Simulation summary

B1 CaPo; PET-MAD-S 1.6 (machine-learned potential); shear modulus (VRH average) 25.74 GPa; E_VRH 62.97 GPa; elastic constant C11 80.76 GPa; elastic constant C12 16.51 GPa; elastic constant C44 22.18 GPa; Hill-averaged Poisson ratio 0.223
Ag7Au2Cu [Pm]; r²SCAN (remark: doubtful: the cell and its end members may not have kept one structure); mixing energy relative to Ag9Cu and Au9Cu in the P2/m structure -35.88 meV/atom
Sc4PSeS2 [Imma]; PBEsol; volume per atom 18.1 A^3/atom
V7Rh [Im-3m], Fe_Rh, site fraction 1/4; r²SCAN+rVV10; ΔE_sub 1.20 eV
3R-AgAlO2, Cr_Ag, with 14.3% chromium; PBEsol+DMFT; maximum PM-phase persistent d-shell moment 4.618 Bohr magnetons; maximum equal-time d-shell moment 4.661 Bohr magnetons
Sc3Pd2NiSn3 [P-62m], neutral Sc_i, pure-element reservoirs, 27-atom supercell; HSE06 (remark: doubtful: it includes the strain energy of another functional's geometry); defect formation energy 3.83 eV
K2LiCrF6 [Fm-3m], Ti_Cr, site fraction 1/4; r²SCAN; ΔE_sub -1.66 eV
Ag2HgGeTe4 [I-4], neutral V_Ag (site 2 of 2), pure-element reservoirs, 32-atom supercell; optB88-vdW (remark: doubtful: it includes the strain energy of another functional's geometry); defect formation energy 0.34 eV
perovskite CaPbO3; HSE06; calculated minimum vertical band gap 1.763 eV
Au5Ag4 [I4/mmm], (100) surface, slab thickness = 4.3 Å; PBEsol (remark: doubtful); DOS near EF (about ±0.2 eV) 0.226 states/eV per atom
TiPtAu [I4mm], (110) surface, slab thickness = 9.4 Å; TASK; DOS near EF (about ±0.2 eV) 0.471 states/eV per atom
TaMoO4 [Cmmm], (100) surface, slab thickness = 3.5 Å; PBEsol; DOS near EF (about ±0.2 eV) 0.718 states/eV per atom
VTeSe4 [C2/m], Po_Te, site fraction 1/6; r²SCAN+D3(BJ); DOS near EF (about ±0.4 eV) 0.320 states/eV per atom; spin polarization near the Fermi level 53.25 %; net magnetic moment of the simulation cell (spin only) 6.658 Bohr magnetons; largest local magnetic moment (spin contribution) 1.595 Bohr magnetons
Ta5W2 [R-3m], (0001) surface, slab thickness = 19.5 Å; r²SCAN; surface energy σ 3.43 J/m^2
RhAuCuZn [F-43m], (110) surface, slab thickness = 4.3 Å; r²SCAN; surface energy σ 1.45 J/m^2
CaSnO3 [R-3]; r²SCAN0; calculated widest band gap in the vicinity of the Fermi level 6.158 eV; calculated E_gap (HOMO-LUMO) 6.158 eV [lab value: band gap 4.4 eV (powder, optical absorption)]